crystal, space group, system, functional, volume [Å^3/atom], experiment
LiCdInTe2Se, P1, P1 order with 50% unlike pairs, DFT-PBEsol, 31, -
ScTe4Tl2Y, P2/m, -, MS1, 33, -
stannite CdCu2SiTe4, I-42m, ε_biax = -2.4% in the (110) plane, PET-OMat-S (machine-learned potential), 28, -
CCrMoN, P3m1, ε_biax = +1% in the (0001) plane, r2SCAN+rVV10, 9, -
InMg2MoO6, R3, -, MS1, 11, -
CoNi4Si3Y2, P-4m2, under uniaxial strain of -1% in the [100] direction, DFT-r2SCAN, 15, -
CaCoH6Na, F-43m, -, vdW-DF-C09, 9, -
Au2Sn3Pb, Pn-3m, -, DFT-r2SCAN, 26, -
ZrNbSn2S8, Pm, -, r2SCAN+D3(BJ), 23, -
Cd3S2Te, Cm, ε_biax = +4.5% in the (001) plane, DFT-PBEsol, 29, -
Cs2CuAuCl2Br4, I4/mmm, -2% uniaxial strain along [100], MACE-MPA-0 (machine-learned potential), 35, -
ordered ZnS0.4Se0.2Te0.4, Cm, -, DFT-r2SCAN, 24, -
CaPb2Hf3O9, Cmmm, at 4.5 GPa, DFT-HSE06, 13, -
C18H10F6, P-1, at 6 GPa, HSE06+D3, 8, "C18H10F6 (P-1) at ambient pressure: volume 10.45 Å³/atom (183 K, diffraction)"
BaK2MnO8V2, P-3m1, ε_biax = +1% in the (11-20) plane, MACE-MPA-0 (machine-learned potential), 16, "unstrained BaK2MnO8V2 (P-3m1): volume 15.02 Å³/atom (293 K, diffraction)"
Hf4Pt4Zn3Cd, P-1, +1.2% biaxial strain in the (010) plane, DFT-r2SCAN, 18, -
InSeF, C2/m, -, rev-vdW-DF2, 22, -
C2H8FN4O4P, Cc, under uniaxial strain of -1.5% in the [001] direction, SevenNet-0+D3(BJ) (machine-learned potential), 9, "unstrained C2H8FN4O4P (Cc): volume 9.40 Å³/atom (120 K, diffraction)"
C8MoNb4Si3, P3m1, ε_biax = +0.8% in the (0001) plane, DFT-PBEsol, 13, -
Co2IrMo2Ru3, Pmm2, -, DFT-r2SCAN, 13, -
rocksalt yttrium nitride, -, -, DFT-HSE06, 15, volume 14.65 Å³/atom (diffraction)
CuInSb, I4mm, -, DFT-HSE06, 22, -
Mo2NbRh2W, Imm2, -, DFT-PBEsol, 15, -
AlGaPbBr6, R3, -, rev-vdW-DF2, 33, -
PSi3Ta4, R-3m, -, optPBE-vdW, 17, -
BiPbRb, P63mc, ε_biax = +2% in the (11-20) plane, DFT-PBEsol, 42, -
calcium stannate (CaSnO3), I4/mcm, -, DFT-PBEsol, 13, CaSnO3 (Pm-3m): volume 10.97 Å³/atom (diffraction)
Al4In2PSb5, P3m1, -, PET-MAD-S 1.6 (machine-learned potential), 30, -
ordered GaP0.75As0.25, I-42m, -, DFT-HSE06, 21, -
Bi4Sc5Te, I4/mmm, -, DFT-r2SCAN, 27, -
ordered In0.4Al0.6As0.8Sb0.2, I-4m2, -, PET-MAD-S 1.6 (machine-learned potential), 26, -
FePt5, Cmmm, magnetic moments reversed on every other (010) plane, DFT-PBEsol, 15, -